At the hybrid DFT (HSE06) level, delafossite CuGaO2 shows a calculated band gap of 2.4 eV. In experiments on CuGaO2 (R-3m), the band gap is 2.55 eV (powder, optical absorption).

At the hybrid DFT (HSE06) level, CdZn3Te2Se2 (Amm2) shows a calculated band gap of 1.5 eV.

At the r²SCAN+rVV10 level, Li2SnF6 (P-31m) shows a calculated band gap of 6.3 eV.

According to RS-DDH, CsAlTe2 (Ama2) has a calculated band gap of 3.6 eV.

According to DFT (PBEsol), Cu2Al3 (P-3m1) ([11-20], [0001] shear strain component = +2.4%) has a calculated band gap of 0.0 eV.

According to DFT-LDA, InGaSe2 (P3m1) (+4.5% shear strain between [11-20] and [0001]) has a calculated band gap of 0.3 eV.

At the r²SCAN+D3(BJ)-ATM+SOC level, SrZrO3 (Pnma) (ε_biax = +2% in the (001) plane) shows a calculated band gap of 4.1 eV.

According to hybrid DFT (HSE06), Al4CSO3 (Cmc21) has a calculated band gap of 5.2 eV.

At the WC level, CsVOBr4 (C2) shows a calculated band gap of 0.6 eV.

According to HISS, SrMgAu2Sn (I-4m2) has a calculated band gap of 0.0 eV.

According to DFT (PBEsol), Li4ZnN2 (R-3m) has a calculated band gap of 1.1 eV.

According to HSE12s, Zr4IrGa (I422) has a calculated band gap of 0.0 eV.

According to r²SCAN+D3(BJ), MgCu2S2Se (I-4m2) has a calculated band gap of 0.0 eV.

At the mBJ level, In2GeTe (I-42d) (ε_biax = -0.8% in the (001) plane) shows a calculated band gap of 0.5 eV.

At the vdW-DF2 level, Al2SnSe (I-42d) (ε_biax = +2% in the (110) plane) shows a calculated band gap of 0.2 eV.

At the MS-PBEl level, Na4OI2 (I4/mmm) shows a calculated band gap of 2.8 eV.

According to hybrid DFT (HSE06), SrWO4 (P2/c) has a calculated band gap of 4.3 eV.

According to DFT (r2SCAN), alpha-AgAlO2 (-0.75% uniaxial strain parallel to [1-100]) has a calculated band gap of 1.9 eV. Experimentally, unstrained AgAlO2 (R-3m) has an optical gap of 3.6 eV (powder, diffuse reflectance).

According to DFT-LDA, Al3InS6 (Cm) has a calculated band gap of 2.2 eV.

At the HSE03 level, CaIrMnSi2 (I-4m2) shows a calculated band gap of 0.0 eV.

At the HISS level, W3MoS4Te4 (P3m1) (-3% biaxial strain in the (0001) plane) shows a calculated band gap of 0.0 eV.

At the DFT (r2SCAN) level, Sc2S (P-3m1) (ε = +3.6% along [1-100], all other strain components zero) shows a calculated band gap of 0.0 eV.

According to hybrid DFT (HSE06), Sr2CN2BrI (Cm) has a calculated band gap of 5.1 eV.

At the ωB97X level, Al2NP (Pmc21) (ε_biax = -1% in the (010) plane) shows a calculated band gap of 6.2 eV.

At the vdW-DF-C09 level, ZrMoN (P31m) shows a calculated band gap of 0.0 eV.

At the hybrid DFT (HSE06) level, YCo2NiB (P4/mmm) (at the lattice parameters of YRh2NiB) shows a calculated band gap of 0.0 eV.

According to sX-LDA, BaP3 (C2/m) has a calculated band gap of 0.8 eV.

According to hybrid DFT (HSE06), ordered Cs0.75K0.25Au (Pm-3m) has a calculated band gap of 2.1 eV.

At the hybrid DFT (HSE06) level, NaLiZrF6 (P312) shows a calculated band gap of 9.2 eV.

At the M06-HF level, Pb4Cd2S3Se3 (C2/m) (ε = +2.25% along [010], all other strain components zero) shows a calculated band gap of 5.6 eV.

At the hybrid DFT (HSE06) level, InGaSTe (Pmn21) shows a calculated band gap of 1.8 eV.

At the revM11 level, CoPtF6 (R-3) (ε_biax = +1.6% in the (10-10) plane) shows a calculated band gap of 10.1 eV.